DFT results

K₂Be₃S₄ (P4̄m2) by HSE06 hybrid DFT => calculated band gap 3.35 eV
Pd(111) surface at a temperature of 200 °C by VASP (RPBE) => εd -1.54 eV, E_exch with layer 2 (minimum) 0.00 eV, ν(M–CO) of atop CO 443 1/cm, desorption temperature (Td) 502 K
Li₂Ca₄O₅ (P3̄m1) by r2SCAN meta-GGA => formation enthalpy -2.87 eV per atom
Mg-doped AlPO₄ chabazite with a charge-compensating proton by our DFT code (PBE-D3) => BE of NH₃ 169 kJ/mol, BE of H₂O 101 kJ/mol, BE of PH₃ 73.1 kJ/mol, PLD 3.4 Å
Y2O2S (Amm2) by r2SCAN meta-GGA => formation enthalpy -3.42 eV per atom
Th(NH₂)N (P2₁/c) by HSE06 hybrid DFT => calculated band gap 3.55 eV
LaTeF (P4/nmm) by r2SCAN meta-GGA => mean atomic volume 23.7 Å3/atom
CaSbO₂I (P2₁/m) by r2SCAN meta-GGA => mean atomic volume 22.2 Å3/atom
ZrS2Cl2 (C2/m), (001) surface by HSE06, with the vacuum from r²SCAN+rVV10 => ionisation energy (IE) of the most stable crystal face calculated with HSE06 6.70 eV, electron affinity χ calculated with HSE06 4.43 eV
C14 GdRu₂ by r2SCAN meta-GGA => net magnetic moment μ 2.08 μB/atom [measured: saturation moment per atom 2.12 μB (C14)]
Tl2CdCl4 (Fd-3m) by HSE06 hybrid DFT => calculated smallest direct gap 3.70 eV
LaFe₂Ge₂ (I4/mmm) by r2SCAN meta-GGA => calculated band gap 0.00 eV [measured: band gap 0 eV (a metal, no gap)]
Sr₂BiTaO₆ (R3) by DFT (PBE) => ρ_calc 7.03 g/cc, energy relative to competing phases 30 meV per atom, E_coh 5.80 eV per atom
Pb₃Cu₂Si₂S₈ (C2) by HSE06 hybrid DFT => calculated smallest direct gap 2.28 eV
8 nm layer of Al₁Ga₁₈In₁₇N₃₆:Ca by VASP (HSE06 on PBE+U geometries) => trap energy ET − EV 0.5350 eV, electron-capture barrier energy 0.288 eV, base-10 logarithm of the SRH lifetime τ_SRH -6.05 s, log10 of the IQE at an injection current density of 10 A/cm² 1.87 %
1T-zirconium disulfide (P3̄m1) by r2SCAN meta-GGA => formation enthalpy -1.80 eV per atom [measured: formation enthalpy -573 kJ/mol (powder, assessed value from the OECD NEA thermochemical review)]
Pd₂ZrSn(110) slab (Fm3̄m) by r2SCAN meta-GGA => E_surf 1.39 J m⁻²
Cu3Au-type LiAu₃(221) slab by DFT (PBE) => E_surf 0.84 J m⁻²
GaSb, doped with 10^19.72 cm⁻³ Be, grown at 500 °C with anion share 0.8 by VASP (PBEsol) => decimal logarithm of the hole number density per cubic centimetre 19.72, compensating charge density (log10 of the value in cm⁻³) 13.39, log10 of the solubility limit in cm⁻³ 20.32, supersaturation (μ − μ_sat) -0.284 eV
K2SrTa2O7 (I4/mmm) by r2SCAN meta-GGA => net magnetic moment μ 0.00 μB/atom
Hf₂Br₆Cl(001) slab (P1̄), against: TiO2 by r²SCAN+rVV10 => semi-local DFT ionization potential (IP) 4.79 eV, depth of the conduction band minimum below the vacuum level in semilocal DFT 4.21 eV
cubic Laves phase ThIr₂(100) slab by DFT (PBE) => E_surf 1.63 J m⁻²
GaP with 25% GaAs, doped with 10^18.9 cm⁻³ Be, grown at 800 °C with anion share 0.4 and 10^−1 bar of hydrogen, annealed at 475 °C by VASP (PBEsol with hybrid band edges) => decimal logarithm of the hole number density per cubic centimetre 18.88, log10 of the solubility limit in cm⁻³ 19.76, supersaturation (μ − μ_sat) -0.200 eV
lithium hydroxide (P4₂), element: Li, temperature: 600, vacancies: 2 by PET-MAD corrected by r²SCAN, by classical dynamics (remark: an upper limit) => log₁₀ Dtr of Li (or upper bound) at 600 K for a vacancy fraction of 2% on its sublattice (classical MD, DFT-corrected potential) -5.54 cm²/s, log σ_ion (or upper bound) for Li at T = 600 K and 2% Li-site vacancy concentration -0.30 log₁₀ of S/cm